First-principles data

When intermetallic InCu (space group P63/mmc) (under an applied pressure of 10 GPa) is calculated with SOGGA, the cell volume per atom is 16.5 Å³/atom. When W2SiC (space group Imm2) is calculated with AM05, the density of states within about 0.4 eV of the Fermi energy is 0.284 states/eV per atom. Experimentally, SiO2 (C2221) at ambient pressure has a volume of 15.08 Å³/atom (diffraction). We ran non-SCC DFTB (tight binding) on SiO2 (silica) (space group C2221) (under an applied pressure of 6 GPa) and found that its cell volume per atom is 11.2 Å³/atom. We ran SevenNet-l3i5 (machine-learned potential) on intermetallic NbRuCuAl (space group F-43m) (remark: without LO-TO splitting) and found that its highest Γ-point phonon frequency is 302 cm^-1. We ran DFT (r2SCAN) on Cu2PS4 (space group I-42m) (-1.2% biaxial strain in the (001) plane) (remark: without LO-TO splitting) and found that its highest Γ-point phonon frequency is 514 cm^-1. Experimentally, Cs2AgBiBr6 (Fm-3m) has a highest zone-centre phonon of 177 cm⁻¹ (by Raman spectroscopy, on a single crystal). When cesium silver bismuth bromide double perovskite (biaxial ε_∥ = +0.5%, (001) plane) is calculated with DFT-PBEsol (remark: without LO-TO splitting), the highest Γ-point phonon frequency is 173 cm^-1. We ran MACE-MPA-0 (machine-learned potential) on Ba3Sc2ZrO9 (barium scandium zirconium oxide) (space group P-3m1) (biaxial ε_∥ = +1.5%, (11-20) plane) and found that its E(ε) − E(0) is 3.989 meV per atom and its avg. in-plane stress (+ = tension) is 2.755 GPa. When Cs4BeAs2 (cesium beryllium arsenide) (space group R-3m) is calculated with DFT-PBEsol, the bulk modulus B_0 is 14 GPa. We ran MS2 on YOsGe3 (yttrium osmium germanide) (space group I4mm) and found that its density of states within about 0.2 eV of the Fermi energy is 0.338 states/eV per atom. When Ga4PBiSb2 (space group R3m) is calculated with DFT (LDA) (remark: doubtful: it includes the strain energy of another functional's geometry), the enthalpy of formation is -0.07 eV/atom. We ran HSE06+D3 on AlCl3 (space group R-3) (at 1.5 GPa) (remark: without LO-TO splitting) and found that its highest Γ-point phonon frequency is 458 cm^-1. When Hf4IrAu (space group P4/mmm) (+3% uniaxial strain along [001], other dimensions held) is calculated with r2SCAN-L, the computed band gap is 0.00 eV. When ordered MnSe0.125Te0.875 (space group P3m1) (lattice parameters set to Zn8SeTe7 values) is calculated with DFT (r2SCAN) (remark: without LO-TO splitting), the highest Γ-point phonon frequency is 259 cm^-1. We ran r2SCAN+rVV10 on LiNi2P2 (lithium nickel phosphide) (space group I4/mmm) (+4.5% biaxial strain in (001), no Poisson relaxation) and found that its density of states within about 0.2 eV of the Fermi energy is 0.520 states/eV per atom. We ran DFT (r2SCAN) on LaPt2Al (space group R-3m) and found that its mass density is 11.04 g/cm^3, its mean nearest-neighbor separation is 2.723 angstrom, its a-axis lattice constant is 4.319 angstrom, its lattice constant c is 15.54 angstrom and its average Al-site bond length (6 nearest neighbors) is 2.580 angstrom. When CsLiCu2Br4 (cesium lithium copper bromide) (space group I222) (+1% [100] uniaxial strain, lateral dimensions fixed) is calculated with DFT-PBEsol (remark: without LO-TO splitting), the highest Γ-point phonon frequency is 311 cm^-1.